Simulation summary

Crystal & Symmetry & System & Functional & Remark & Result & observed \\
\hline
ZnHgS$_2$ & Pmn2$_1$ & biaxially strained by -0.75% in the (001) plane & M06-2X & - & calculated smallest valence-to-conduction band gap at the same k-point 3.938 eV & - \\
AsNS$_2$F$_6$ & C2/m & pressure: 1.5 GPa & rVV10 & without LO-TO splitting & maximum zone-center phonon frequency (no LO-TO splitting) 1476 1/cm & - \\
Sc2InAlN4 & Cmmm & - & PBEsol & doubtful & electron band mass 0.28 m0 & - \\
TiAlC$_2$ & P4/mmm & - & HSE06 & - & calculated E$_g$ 0.00 eV & - \\
Nb$_4$RuAlC$_2$ & P$\bar{6}$m2 & - & r²SCAN+SOC & - & formation energy from the elements -0.54 eV atom⁻¹ & - \\
MgGa2O4 & Cmcm & - & AM05 & - & electron band mass 0.26 m0 & - \\
Pd$_4$AlGa$_3$ & Im$\bar{3}$m & - & r2SCAN & - & average DOS within approximately ±0.4 eV of the Fermi level 0.328 states/eV per atom; highest Gamma-point phonon wavenumber of the calculated cell 239.8 1/cm & - \\
TiVSi & P4/nmm & - & MACE-MPA-0 (machine-learned potential) & - & formation energy from the elements -0.69 eV atom⁻¹ & - \\
Hf$_2$TiSb & P4/mmm & - & MS1 & - & formation energy from the elements -0.37 eV atom⁻¹ & - \\
CuLuSe$_2$ & P3m1 & in the unit cell of CuGaSe$_2$ & r2SCAN & - & softest optical mode frequency at q = 0 (negative if unstable) 46.38 1/cm & - \\
Y2Au2SO3 & Pm & - & OFR2 & - & electron band mass 0.73 m0 & - \\
Ta$_2$Co & I4/mcm & - & r2SCAN & - & softest optical mode frequency at q = 0 (negative if unstable) 89.97 1/cm & - \\
ZnP & P$\bar{1}$ & - & LDA & - & formation energy from the elements -0.11 eV atom⁻¹ & - \\
Cu$_2$CdSiS$_2$Te$_2$ & C2 & - & BEEF-vdW & - & S-wave velocity of the polycrystalline material 2.129 km s⁻¹; Debye temperature derived from elastic moduli 244.6 K & - \\
Sr$_4$PBiO & I4mm & - & LDA & - & electron band mass 0.23 m0 & - \\
KScMnCl6 & P312 & - & PBEsol+DMFT & - & largest persistent d-electron local moment in the paramagnet 4.873 μB; max. instantaneous d moment 4.886 μB & - \\
Y$_3$Ag$_4$InSe$_8$ & C2/m & in the unit cell of Y$_3$Ag$_4$InS$_8$ & PBEsol & - & average nearest-neighbor distance ⟨d$_{NN}$⟩ 2.404 angstrom; average distance from the Se site to its first coordination shell 2.312 angstrom & - \\
TaRhPtZn & I$\bar{4}$m2 & - & PBEsol & - & atomic volume 14.6 Å³ per atom & - \\
TiZr$_3$Pd$_2$ & P4mm & - & r2SCAN & - & lattice constant a 3.268 angstrom; cell length c 10.68 angstrom; ρ$_{calc}$ 7.778 g/cm3; average nearest-neighbor distance ⟨d$_{NN}$⟩ 2.847 angstrom; average distance between Ti and its 14 nearest neighbours 3.055 angstrom & - \\
InGaPSb & R3m & uniaxial strain ∥ [0001]: +3.6%, transverse dimensions constant & WC & - & average DOS within approximately ±0.2 eV of the Fermi level 0.102 states/eV per atom; elastic strain energy 11.62 meV atom⁻¹; σ$_{uniaxial}$ (tensile > 0) 3.584 GPa & - \\
CdHg$_5$Se$_2$Te$_4$ & C2 & - & r2SCAN & - & highest Gamma-point phonon wavenumber of the calculated cell 166.6 1/cm; ΔE$_{mix}$ vs. I$\bar{4}$m2 Hg$_3$SeTe$_2$ and I$\bar{4}$m2 Cd$_3$SeTe$_2$ -1.367 meV atom⁻¹ & - \\
LaScIn2N4 & Cmmm & - & HSE06 & without LO-TO splitting & maximum zone-center phonon frequency (no LO-TO splitting) 616 1/cm & - \\
SnSi7C8 & P-4m2 & - & r2SCAN & without LO-TO splitting & maximum zone-center phonon frequency (no LO-TO splitting) 935 1/cm & - \\
NbO & Pm$\bar{3}$m & -0.5% [111] uniaxial strain & N12 & - & calculated E$_g$ 0.00 eV & unstrained NbO (Pm-3m): band gap = 0 eV (a metal, no gap) \\